Compound; Space group; Case; Functional; Remark; Result; expt.
monoclinic SnZnO2; Cm; at p = 12 GPa; LDA; -; volume per atom 12.5 Å3/atom; -
Bi4S3Se3; -; 2D sheet; HSE06; -; IP 6.58 eV; -
orthorhombic Nb2AsP; Imm2; +2% biaxial strain parallel to (100); r2SCAN; doubtful: the k-mesh, or the interpolation on it, may be too coarse; mean carrier speed at the Fermi energy 3.704 10⁵ m/s; -
trigonal HfZrS4; P-3m1; +3% biaxial strain parallel to (0001); HSE06; -; computed energy band gap 1.66 eV; -
rhombohedral GeBiSbS4; R3m; +1% biaxial strain parallel to (0001); rev-vdW-DF2; doubtful: the gap is so narrow that the bands may be inverted; electron band mass 2.34 m₀; -
CaNi12B6; R-3m; -; PBE; -; largest atomic spin magnetic moment 0.000 Bohr magnetons; -
orthorhombic AlB2N3; Fmm2; at p = 1.5 GPa; rev-vdW-DF2; doubtful; directionally averaged hole effective mass (harmonic mean) 1.005 m₀; -
tetragonal YVO2Se2; P-4m2; -; PBE; -; "unit-cell parameter a 3.664 angstrom; cell length c 9.140 angstrom; D_calc 4.464 g cm⁻³; mean distance to the closest neighbouring atom 2.240 angstrom; smallest first-neighbour distance of oxygen 2.145 angstrom; longest O bond length in the first coordination shell 2.145 angstrom"; -
AlBAs2; P-4m2; -; GW (G0W0 from PBE); -; computed energy band gap 1.28 eV; -
tetragonal Cd2ZnSe3; I-4m2; -1% biaxial strain parallel to (001); Stillinger-Weber (force field); -; volume per atom 25.6 Å3/atom; -
tetragonal TiIn; P4/mmm; -; PET-OMat-S (machine-learned potential); -; E_f -0.16 eV/atom; -
tetragonal AgIn2; I4/mmm; -; r2SCAN; -; "mean density of states in a window of roughly ±0.2 eV centred on EF 0.410 states/eV per atom; mean carrier speed at the Fermi energy 12.02 10⁵ m/s"; -
Ga2TeSe; P-6m2; -2% uniaxial strain along [11-20]; PBEsol+D3(BJ); -; computed energy band gap 0.27 eV; GaTe0.5Se0.5 (alloy, monoclinic, C2/m): band gap 1.8 eV (nanostructure, photoluminescence)
tetragonal YFe4Al8; I4/mmm; +0.8% biaxial strain parallel to (001); PBEsol; -; volume per atom 14.4 Å3/atom; -
hexagonal La2O3; P-3m1; -0.8% biaxial strain parallel to (0001); PBEsol; -; computed energy band gap 3.81 eV; unstrained La2O3 (P-3m1): band gap 6.0 eV (indirect, approximate)
monoclinic Ge5STe4; Cm; +2.4% biaxial strain parallel to (001); GW (G0W0 from PBE); -; computed direct gap Eg,dir 0.923 eV; -